PBE gives PdNiSi2 in Pmn2_1, no. 31 ((100) biaxial strain, ε_∥ = -3%, ε_⊥ = 0) a D(E) averaged from about 0.2 eV below to about 0.2 eV above E_F of 0.234 states/eV per atom, an energy relative to the unstrained structure of 28.71 meV atom⁻¹ and an average of the two in-plane principal stresses (tension taken as positive) of -11.85 GPa.
r²SCAN gives MgVO3 in Pm-3m a V/N of 10.4 Å3/atom. Experimentally, MgVO3 (Cmmm) has a volume of 13.88 Å³/atom (diffraction).
PBEsol predicts that CO2 in C2 (-1.5% biaxial strain in the (001) plane) has a calculated E_gap of 7.66 eV.
PBE+D3(BJ) gives BeGeBi2 in P3m1, no. 156 a calculated E_gap of 0.00 eV.
PBE0@PBE predicts that InGaO3 in I4/mcm, no. 140 has a calculated E_gap of 2.34 eV. When InGaO3 (β-Ga2O3 type, C2/m) is measured, the band gap is 3.3 eV (approximate).
PET-MAD-S 1.6 (machine-learned potential) predicts that Al2Cu in P-3m1, no. 164 (remark: without LO-TO splitting) has an ω_max(Γ) of 350 cm-1.
PBEsol gives ordered Mg0.25Zn0.75O in R3m, no. 160 an electron effective mass of 0.18 m_0.
HSEsol gives Cu2NiSe3 in P-6m2, no. 187 a maximum local spin moment of 1.366 μ_B.
PBEsol gives ordered Si0.5Sn0.5 in R-3m, no. 166 a unit-cell edge length a of 4.241 Å, a c of 20.70 Å, a density ρ of 4.537 g/cm3, an avg. NN distance r_NN of 2.470 Å, a shortest Si–neighbor distance in the first coordination shell of 2.344 Å and a maximum first-shell Si–neighbour separation r_max of 2.597 Å.
HSE06 predicts that Au2ZnGeS4 in I-42m, no. 121 has a calculated E_gap of 0.67 eV.
LDA predicts that rhombohedral antimony(III) selenide has a V/N of 25.5 Å3/atom. As measured, Sb2Se3 (Pnma) has a volume of 26.92 Å³/atom (diffraction).
PBEsol gives CsCl-type indium(III) antimonide in Pm-3m, no. 221 a V/N of 26.0 Å3/atom. In experiments on InSb (F-43m), the volume is 33.85 Å³/atom (diffraction).